Simulation summary

hexagonal lithium peroxide (biaxially strained by +1.6% in the (10-10) plane) was studied in HSE06, where its calculated VBM–CBM gap equals 4.11 eV. As measured, unstrained LiO (P63/mmc) has an optical gap of 3.0 eV (powder, 295 K, UV/Vis diffuse reflectance).
Within r2SCAN+D4, Ba$_{2}$SeH$_{2}$ (No. 164) (external pressure of 4 GPa) (remark: without LO-TO splitting) is found to have a highest-frequency Γ mode without LO–TO splitting of 835 cm^-1.